We ran DFT (PBE) on tetragonal AlBiO3 (#140) (at the lattice parameters of YAlO3) and found that its calculated E_g (direct) is 1.837 eV.
We ran HSE06@PBE on a 2D sheet of GaSe and found that its calculated E_g (direct) is 2.689 eV.
When Cs2LiSbI6 (Fm-3m) (at 1.5 GPa) is calculated with HSE06 hybrid DFT, the calculated E_g (direct) is 2.768 eV.
When vacancy-ordered double perovskite SnCs2Cl6 is calculated with DFT-LDA, the calculated E_g (direct) is 1.961 eV. In the lab, it shows a band gap of 3.9 eV (vacancy-ordered double perovskite).
We ran DFT (PBE) on BaZnF4 (R-3m) and found that its calculated E_g (direct) is 4.065 eV.
We ran HSE06@PBE on M'-YTaO4 (P2/c) and found that its calculated E_g (direct) is 6.378 eV. In experiments on YTaO4 (C2/c), the optical gap is 5.0 eV (single crystal, absorption edge from Tauc plots of polarized transmittance).
We ran r2SCAN meta-GGA on rhombohedral BiAuAsCl (#160) and found that its calculated E_g (direct) is 1.213 eV.
We ran GW (G0W0@PBE) on cubic Na3Sb (#225) and found that its calculated E_g (direct) is 1.105 eV. As measured, Na3Sb (hexagonal, Na3As type, P63/mmc) has a band gap of 1.1 eV (n-type).
When tetragonal perovskite TiBaO3 (uniaxial strain ∥ [001]: +1.6%) is calculated with GW (G0W0@PBE), the calculated E_g (direct) is 3.991 eV. As measured, unstrained TiBaO3 (tetragonal, P4mm) has a smallest direct gap of 3.05 eV (single crystal, 298 K, from k^2 extrapolation, optical absorption edge).
We ran DFT (PBE) on cubic BiHfSrKO6 (#216) (biaxially strained by +1.5% in the (111) plane) and found that its calculated E_g (direct) is 1.058 eV.
When LiNO3 (R-3c) is calculated with r2SCAN meta-GGA, the calculated E_g (direct) is 3.921 eV.
We ran HSE06 hybrid DFT on cubic HfO2 (#225) and found that its calculated E_g (direct) is 5.420 eV. In the lab, HfO2 (monoclinic, P21/c) shows a smallest direct gap of 5.61 eV (powder, 300 K, diffuse reflectance).
When cubic TlYRbCsCl6 (#216) is calculated with PBE0, the calculated E_g (direct) is 5.675 eV.
When tetragonal GaBAs2 (#115) is calculated with optB88-vdW, the calculated E_g (direct) is 0.604 eV.
When B2 AuCs is calculated with DFT-LDA, the calculated E_g (direct) is 1.608 eV.
When hexagonal CdS is calculated with HSE06@PBE, the calculated E_g (direct) is 2.126 eV. In the lab, it shows a band gap of 2.42 eV (hexagonal).
When rhombohedral ordered AlAs0.5Sb0.5 (#160) is calculated with WC, the calculated E_g (direct) is 0.387 eV.
When cubic NbLaSn2O6 (#225) is calculated with HSE06@PBE, the calculated E_g (direct) is 2.395 eV.
We ran PBE0@PBE on trigonal GeBi3SbS7 (#156) and found that its calculated E_g (direct) is 1.530 eV.
We ran HSE06@PBE on tetragonal GaLiO2 (#123) and found that its calculated E_g (direct) is 2.416 eV. When GaLiO2 (Pna21) is measured, the band gap is 5.6 eV (powder, optical band gap).
When Cs3KRb2Cl3Br3 (Cmm2) (+1.2% biaxial strain in the (010) plane) is calculated with PBE+D3, the calculated E_g (direct) is 4.229 eV.
When orthorhombic VTaS5 (#25) is calculated with r2SCAN meta-GGA (remark: doubtful: it relaxed to a cell whose proportions differ from the given one's by over 8%), the calculated E_g (direct) is 0.698 eV.
We ran DFT-LDA on wurtzite SiGe (P63mc) (-2.25% uniaxial strain along [1-100], other dimensions held) (remark: doubtful: the gap is so narrow that the bands may be crossed or inverted) and found that its calculated E_g (direct) is 0.655 eV.
When monoclinic ordered Ge0.75Si0.25O2 (#5) (uniaxial strain ∥ [100]: +3%) is calculated with HSE06@PBE, the calculated E_g (direct) is 5.459 eV.
We ran PBE0@PBE on hexagonal In2SrSbP (#186) (uniaxial strain ∥ [0001]: +1%) (remark: doubtful: the step to a band edge, which was taken from another method's bands, may not hold here) and found that its calculated E_g (direct) is 0.541 eV.
When LiInO2 (I41/amd) (-1.2% biaxial strain in the (001) plane) is calculated with PBE+D3, the calculated E_g (direct) is 2.284 eV.
We ran HSE06@PBE on PbCdO2 (Cm) (on the lattice of SnCdO2) and found that its calculated E_g (direct) is 2.439 eV.
When AlN (Fm-3m) is calculated with r²SCAN+SOC, the calculated E_g (direct) is 6.607 eV. Measurements on AlN (F-43m) find a smallest direct gap of 5.93 eV (film, spectroscopic ellipsometry).
We ran GW (G0W0@PBEsol) on cubic InAgRb2F6 (#225) and found that its calculated E_g (direct) is 4.375 eV.
When orthorhombic LaGe2NbO6 (#38) is calculated with r2SCAN meta-GGA, the calculated E_g (direct) is 3.487 eV.
We ran HSE06 hybrid DFT on SnSi5 (P3m1) and found that its calculated E_g (direct) is 1.043 eV.
We ran HSE06@PBE on B6N5As (Cm) and found that its calculated E_g (direct) is 2.192 eV.